r2SCAN gives tetragonal ordered Zr0.5Ti0.5Al3 (P4/nmm) (2/2 SL) a calculated band gap of 0.0 eV.
HSE06 predicts that trigonal Ca2 Cu1 Ge1 Ni3 Si1 (P3m1) (2/2 SL) has a calculated band gap of 0.0 eV.
r2SCAN predicts that monoclinic Ba2 F1 H1 I2 (P21/m) (2/2 SL) has a calculated band gap of 3.9 eV.
vdW-DF3-opt1 predicts that SrGeN (P4/nmm) has a calculated band gap of 0.0 eV.
HSE06 predicts that TiO2 (I41/amd) has a calculated band gap of 5.0 eV. Measurements on TiO2 (rutile, P42/mnm) find a band gap of 3.0 eV (bulk).
MGGAC predicts that tetragonal Nb2 Ni3 (P4/nmm) has a calculated band gap of 0.0 eV.
HSE06 predicts that wurtzite-derived Zn2PN3 has a calculated band gap of 4.2 eV. As measured, it has a band gap of 3.7 eV (powder, diffuse reflectance).
BLYP predicts that tetragonal ordered MgGe0.5Si0.5N2 (I-4) has a calculated band gap of 3.7 eV.
HSE06 predicts that orthorhombic Al2 Co2 Cu1 In2 Ni1 (Pmm2) (1/1 SL) has a calculated band gap of 0.0 eV.
HSE06 predicts that orthorhombic Cu4 Gd1 Sc1 (Pmna) (2/2 SL) has a calculated band gap of 0.0 eV.
LDA gives cubic Co1 Nb1 Si1 (F-43m) a calculated band gap of 0.8 eV.
MS2 gives orthorhombic Ba1 Cu1 Li1 O2 (Imma) (1/1 SL) a calculated band gap of 2.3 eV.
LDA predicts that tetragonal ordered ZnSe0.5S0.5 (P4/nmm) (2/2 SL) has a calculated band gap of 0.0 eV.
LDA gives monoclinic ordered Ba0.5Sr0.5Mg0.5Zn0.5Si (Pm) (2/2 SL) a calculated band gap of 0.0 eV.
rev-vdW-DF2 predicts that an ultrathin sheet of S2 Ta1 (parallel bilayer, S-on-S stacking) has a calculated band gap of 0.0 eV.
PBEsol gives hexagonal Au1 B4 Mg1 (P6/mmm) (1/1 SL) a calculated band gap of 0.0 eV.
LAK gives orthorhombic ordered Ti3Ta0.5Nb0.5 (Pmm2) (1/1 SL) a calculated band gap of 0.0 eV.
DD-PBE0 gives zinc-blende ZnSe (F-43m) a calculated band gap of 2.3 eV. In the lab, it shows a band gap of 2.58 eV (sphalerite, at Γ).
PBEsol+DMFT predicts that tetragonal Cu4 Ga1 In1 Mn1 Zn1 (P4/mmm) (1/1 SL) has a calculated band gap of 0.0 eV.
r2SCANh gives orthorhombic Mg2 N3 P1 (Cmc21) a calculated band gap of 5.1 eV. In the lab, it shows an optical gap of 5.0 eV (at an unstated temperature, by diffuse reflectance spectroscopy).
HSE12 predicts that tetragonal ordered Hf0.5Zr0.5NiSi2 (P4mm) has a calculated band gap of 0.0 eV.
r2SCAN gives LaCd3 (Fm-3m) a calculated band gap of 0.0 eV.
HSE06 gives orthorhombic As2 Ta1 W1 (Pmc21) (1/1 SL) a calculated band gap of 0.0 eV.
HSE06 predicts that ReWTe4 (P-3m1) (2 + 2 superlattice) has a calculated band gap of 0.0 eV.
DD-r2SCANH gives tetragonal ordered Sn0.5Ge0.5O2 (I-4m2) a calculated band gap of 4.6 eV.
vdW-DF3-opt1 predicts that rhombohedral Ba1 Fe1 La2 (R3m) has a calculated band gap of 0.0 eV.
optB88-vdW gives orthorhombic Ge1 La4 P1 Te2 (Cmmm) a calculated band gap of 0.0 eV.
PBEsol predicts that monoclinic ordered Sc0.5In0.25Al0.25N (Pm) has a calculated band gap of 1.8 eV.
AM05 predicts that tetragonal Hf1 N2 Sc1 (P4/mmm) has a calculated band gap of 0.0 eV.
LDA gives Sr4Ag4AsPBi2 (P3m1) (2 + 2 superlattice) a calculated band gap of 0.0 eV.
SCAN0 predicts that chalcopyrite AgAlS2 (I-42d) has a calculated band gap of 4.1 eV. In the lab, AgAlS2 (I-42d) shows a band gap of 3.13 eV (chalcopyrite).
r2SCAN+SOC predicts that Mo3Rh (Pm-3n) has a calculated band gap of 0.0 eV.